With DFT-PBEsol, we obtain for a 2D sheet of Ge$_2$SSe an E$_{vac}$ − E$_{VBM}$ of 4.38 eV.
Calculations on HI$_2$K$_3$ (space group P4/mmm, No. 123) with DFT (LDA) yield a heat of formation of -1.17 eV/atom.
Calculations on C$_4$Si$_3$W (space group P3m1, No. 156) (+1.5% biaxial strain in the (0001) plane) with DFT-r2SCAN yield an a of 3.139 Å, a unit-cell parameter c of 21.06 Å, a density ρ of 5.845 g/cc, a ⟨d$_{NN}$⟩ of 1.923 Å, a minimum first-shell distance around Si of 1.889 Å and a largest Si–ligand distance in the first coordination shell of 1.913 Å.
Calculations on CrLaMgO$_4$ (space group P4/nmm, No. 129) with DFT-r2SCAN yield a magnetization M of 0.00 Bohr magnetons per atom.
With DFT-r2SCAN, we obtain for TaVN2 (space group Amm2) (+1.6% biaxial strain in the (001) plane, other dimensions held) a ⟨d$_{NN}$⟩ of 2.130 Å, a minimum first-shell distance around N of 2.111 Å and a largest N–ligand distance in the first coordination shell of 2.229 Å.
Calculations on Sr2ZrPbO6 (space group Fm-3m) (on the lattice of Ba2ZrPbO6) with DFT-PBE (remark: doubtful) yield a harmonic mean of the directional hole effective masses of 1.306 m0.
With DFT-PBE, we obtain for matlockite (ClFPb) (space group P4/nmm, No. 129) (-3% uniaxial strain along [001]) a theoretical energy gap of 3.47 eV. Experimentally, unstrained ClFPb (P4/nmm) has a band gap of 5.2 eV (single crystal, reflection spectroscopy).
Calculations on Ge$_2$NiPd$_3$Si$_2$ (space group Pm, No. 6) with DFT-PBE (remark: doubtful: it includes the strain energy of another functional's geometry) yield a heat of formation of -0.44 eV/atom.
Calculations on MoN$_2$W (space group Pmm2, No. 25) (-0.75% uniaxial strain along [010]) with DFT-r2SCAN yield an a of 2.866 Å, a b-axis lattice constant of 2.852 Å, a unit-cell parameter c of 4.976 Å, a density ρ of 12.57 g/cc, a ⟨d$_{NN}$⟩ of 2.167 Å and a minimum first-shell distance around W of 2.150 Å.
With DFT-PBEsol, we obtain for CrN$_4$Nb$_3$ (space group Imm2, No. 44) an a of 2.889 Å, a b-axis lattice constant of 11.15 Å, a unit-cell parameter c of 4.974 Å, a density ρ of 8.015 g/cc, a ⟨d$_{NN}$⟩ of 2.139 Å and a minimum first-shell distance around Nb of 2.141 Å.
With DFT-PBEsol, we obtain for Mn$_5$Pt$_2$Re (space group Amm2, No. 38) (-1.6% uniaxial strain along [001]) a cell volume per atom of 12.0 Å³/atom.
Calculations on CoO$_2$Pt (space group R-3m, No. 166) (-4.5% uniaxial strain along [11-20], other dimensions held) with DFT-PBEsol yield a mean density of states in a window of roughly ±0.2 eV centred on E$_F$ of 0.206 states/eV per atom and an applied uniaxial stress (σ > 0 for tension) of -20.39 GPa.
With PET-OMat-S (machine-learned potential), we obtain for As$_2$CaNi$_2$ (space group I4/mmm, No. 139) a cell volume per atom of 16.7 Å³/atom.
Calculations on CoCl2 (space group P-3m1) with rVV10 (remark: doubtful) yield an electron band mass of 4.77 m0.
With DFT-PBEsol, we obtain for AlN$_4$ScY$_2$ (space group P2/m, No. 10) a compression modulus of 189 GPa.
Calculations on wurtzite InSb (space group P6$_3$mc, No. 186) (+1% biaxial strain in the (11-20) plane) with MACE-MPA-0 (machine-learned potential) yield a strain energy of 1.547 meV per atom and an average in-plane stress (tensile positive) of 0.689 GPa.
Calculations on a 2D sheet of BiS$_3$Sb$_3$Te$_3$ (+6% biaxial strain in its plane) with DFT-PBE (remark: doubtful) yield a harmonic mean of the directional hole effective masses of 0.872 m0.
With DFT-PBE, we obtain for MgS$_2$Se$_2$Zn$_3$ (space group P3m1, No. 156) (-2.25% uniaxial strain along [0001], other dimensions held) (remark: without LO-TO splitting) a highest-frequency Γ mode without LO–TO splitting of 379 cm⁻¹.
Calculations on BaLaCo2O6 (space group P4/mmm) (-1% biaxial strain in the (001) plane) with DFT-PBEsol yield a mean density of states in a window of roughly ±0.2 eV centred on E$_F$ of 0.844 states/eV per atom, a spin polarization near the Fermi level of -79.05 %, a strain energy of 1.993 meV per atom and an average in-plane stress (tensile positive) of -2.107 GPa.
With DFT-PBEsol, we obtain for MgAl2O4 spinel (space group Fd-3m) a density ρ of 3.549 g/cc, a ⟨d$_{NN}$⟩ of 1.926 Å, an a of 8.106 Å and a shortest interatomic distance involving Al of 1.923 Å. In the lab, MgAl2O4 (Fd-3m) shows a density of 3.55 g/cm³ (spinel, specific gravity of mineral) and a = 8.09 Å.
Calculations on Ir$_4$MgNi$_3$O$_{12}$ (space group Im-3, No. 204) with DFT-r2SCAN yield a maximum site-projected spin moment of 1.650 μB.
Calculations on a 2D sheet of SbScSe$_2$Te (+0.5% biaxial strain in its plane) with RPBE (remark: doubtful) yield a conduction band minimum below the vacuum level of 4.89 eV.
With DFT-PBE, we obtain for Fe$_2$Si$_9$Sr (space group C2/c, No. 15) a theoretical E$_{CBM}$ − E$_{VBM}$ over the mesh k-points only (may exceed the true E$_g$, taken as 0 if below 0.1 eV) of 0.00 eV.
With MACE-MPA-0 (machine-learned potential), we obtain for Ge$_3$Mo$_2$Si$_5$W$_2$ (space group Pm, No. 6) (+3% uniaxial strain along [010]) a strain energy of 17.37 meV per atom and an applied uniaxial stress (σ > 0 for tension) of 12.68 GPa.